## Nb4ZnSiC2 in P-6m2
HSE06 results
volume: 14.1 Å³ per atom

## Ac2O3 in P-3m1, at 12 GPa
HSE06 results
volume: 16.5 Å³ per atom
experimental value: Ac2O3 (P-3m1) at ambient pressure: volume = 18.16 Å³/atom (diffraction)

## TaNi2Sn in Fm-3m
r2SCAN results
density of states within about 0.2 eV of the Fermi level: 0.415 states/eV per atom
mean Fermi velocity: 5.057 10⁵ m/s

## MgTl2SiSe4 in I-42m
PET-OMat-S (machine-learned potential) results
volume: 27.8 Å³ per atom

## ZrTiO4 in C2
r2SCAN results
lowest optical phonon at the zone centre (negative if imaginary): 117.7 cm⁻¹
mean lattice thermal conductivity at 300 K: 5.583 W/(m K)
mean lattice thermal conductivity at 300 K with a single isotope of each element: 5.604 W/(m K)

## In3AlP2As2 in Amm2, [001] axis strained by +1.5%, remaining dimensions unchanged
r2SCAN results
lowest optical phonon at the zone centre (negative if imaginary): 48.22 cm⁻¹

## InAl2P2Bi in P3m1
LDA results
remark: doubtful: it includes the strain energy of another functional's geometry
formation energy: -0.13 eV per atom

## SrZn2N2 in P-3m1
PBEsol results
volume: 13.2 Å³ per atom

## orthorhombic KNbO3, +2.4% biaxial strain parallel to (001)
revTPSS results
volume: 13.6 Å³ per atom
experimental value: unstrained KNbO3 (Amm2): volume = 12.94 Å³/atom (diffraction)

## WSi5C6 in C222
LDA results
density of states within about 0.4 eV of the Fermi level: 0.397 states/eV per atom

## Ta3W in P4/mmm
PBEsol results
elastic constant C13: 186.5 GPa
elastic constant C33: 327.7 GPa
elastic constant C44: 73.12 GPa
Poisson's ratio (Hill average): 0.358
longitudinal speed of sound in a polycrystal: 4.346 km/s
transverse speed of sound in a polycrystal: 2.046 km/s

## KAcTe2 in R-3m
PBEsol results
static dielectric constant: 12.3

## MgCO3 in P321, uniaxial [0001] strain of +2%
PBEsol results
volume: 9.5 Å³ per atom
experimental value: unstrained MgCO3 (R-3c): volume = 9.31 Å³/atom (297 K, diffraction)

## Li2GaBS4 in I-4
RPA@r2SCAN results
formation energy: -1.15 eV per atom

## CsRbH2S2 in Pm, -0.75% biaxial strain in the (100) plane
r2SCAN results
lowest optical phonon at the zone centre (negative if imaginary): 25.64 cm⁻¹

## Na2TlInF6 in R3
HSE06+BSE results
binding energy of the lowest direct exciton: 1.284 eV
energy of the lowest bright exciton: 4.184 eV
refractive index at 589 nm with excitons: 1.741